At the DFT (PBEsol) level, Ga$_{2}$Al$_{4}$P$_{5}$As (space group No. 156) (remark: without LO-TO splitting) shows a highest optical phonon frequency at Γ of 466 cm⁻¹.

At the r2SCAN+rVV10 level, SnSb$_{2}$Te$_{4}$ (space group No. 166) (remark: without LO-TO splitting) shows a highest optical phonon frequency at Γ of 166 cm⁻¹. In experiments on it, the highest zone-centre phonon is 162.4 cm⁻¹ (rhombohedral septuple-layer, single crystal, 300 K, Raman).

According to SevenNet-l3i5 (machine-learned potential), Mn2CoGa (space group F-43m) (remark: without LO-TO splitting) has a highest optical phonon frequency at Γ of 217 cm⁻¹.

According to DFT (PBEsol), ScAlCO (space group No. 186) ([1-100] axis strained uniaxially by -1.6%) (remark: without LO-TO splitting) has a highest optical phonon frequency at Γ of 812 cm⁻¹.

At the DFT (PBEsol) level, La$_{5}$AuS$_{8}$ (space group No. 82) (remark: without LO-TO splitting) shows a highest optical phonon frequency at Γ of 284 cm⁻¹.

At the DFT (PBEsol) level, Ta$_{3}$HfW$_{2}$ (space group No. 123) (remark: without LO-TO splitting) shows a highest optical phonon frequency at Γ of 181 cm⁻¹.

At the PET-MAD-S 1.6+D3(BJ) (machine-learned potential) level, ScGe$_{2}$TaO$_{6}$ (space group No. 38) (remark: without LO-TO splitting) shows a highest optical phonon frequency at Γ of 746 cm⁻¹.

At the vdW-DF level, Cu$_{2}$SiS$_{3}$ (space group No. 36) (ε$_{biax}$ = -3% in the (001) plane) (remark: without LO-TO splitting) shows a highest optical phonon frequency at Γ of 537 cm⁻¹.

According to revPBE0, WMoO6 (space group R3m) (at 2 GPa) (remark: without LO-TO splitting) has a highest optical phonon frequency at Γ of 1097 cm⁻¹.

At the DFT (PBEsol) level, D019 MoIr$_{3}$ (ε$_{biax}$ = +1.5% in the (0001) plane) (remark: without LO-TO splitting) shows a highest optical phonon frequency at Γ of 225 cm⁻¹.

At the PET-OMat-S (machine-learned potential) level, Ba3SrSi2S8 (space group C2) (remark: without LO-TO splitting) shows a highest optical phonon frequency at Γ of 508 cm⁻¹.

At the DFT (PBEsol) level, Mg$_{2}$Cd$_{3}$S$_{3}$Se$_{2}$ (space group No. 160) (ε$_{biax}$ = -3% in the (0001) plane) (remark: without LO-TO splitting) shows a highest optical phonon frequency at Γ of 368 cm⁻¹.

According to PET-OMat-S (machine-learned potential), Sn2Ge3Se2Te3 (space group R3m) (remark: without LO-TO splitting) has a highest optical phonon frequency at Γ of 185 cm⁻¹.

According to DFT (PBEsol), Zn$_{5}$S$_{2}$SeTe$_{2}$ (space group No. 8) (ε$_{biax}$ = +2% in the (001) plane) (remark: without LO-TO splitting) has a highest optical phonon frequency at Γ of 303 cm⁻¹.

According to DFT-LDA, ZrTe (space group P4/nmm) (+2.4% biaxial strain in the (001) plane, other dimensions held) (remark: without LO-TO splitting) has a highest optical phonon frequency at Γ of 182 cm⁻¹.

At the DFT (r2SCAN) level, Cu2InGaTe4 (space group I-4) (remark: without LO-TO splitting) shows a highest optical phonon frequency at Γ of 194 cm⁻¹.

According to r2SCAN+D3(BJ), VSnSSe3 (space group Cm) (on the lattice of ZrSnSSe3) (remark: doubtful: the cells may differ in a second way, such as a distortion that only some of them made, so their differences needn't come from the stated change; without LO-TO splitting) has a highest optical phonon frequency at Γ of 329 cm⁻¹.

At the N12-SX level, MgAg$_{2}$SiSe$_{4}$ (space group No. 121) (remark: without LO-TO splitting) shows a highest optical phonon frequency at Γ of 426 cm⁻¹.

According to DFT (r2SCAN), Al$_{3}$GaPAsSb$_{2}$ (space group No. 38) (remark: without LO-TO splitting) has a highest optical phonon frequency at Γ of 381 cm⁻¹.

According to DFT (PBEsol), Mg$_{2}$GeO$_{4}$ (space group No. 227) ([001] axis strained uniaxially by +3.6%) (remark: without LO-TO splitting) has a highest optical phonon frequency at Γ of 729 cm⁻¹. When unstrained Mg2GeO4 (Fd-3m) is measured, the highest zone-centre phonon is 777 cm⁻¹ (powder, Raman).

According to SevenNet-l3i5 (machine-learned potential), AlB$_{2}$P$_{2}$Sb (space group No. 156) (remark: without LO-TO splitting) has a highest optical phonon frequency at Γ of 653 cm⁻¹.

According to EAM (force field), WPd$_{2}$ (space group No. 71) (remark: without LO-TO splitting) has a highest optical phonon frequency at Γ of 166 cm⁻¹.

At the r2SCAN+D3(BJ)-ATM level, CsHS (space group P21/m) (on the lattice of CsHSe) (remark: without LO-TO splitting) shows a highest optical phonon frequency at Γ of 2660 cm⁻¹.

At the hybrid DFT (HSE06) level, LuCuSi (space group P63mc) (+3% biaxial strain in the (0001) plane, other dimensions held) (remark: without LO-TO splitting) shows a highest optical phonon frequency at Γ of 278 cm⁻¹.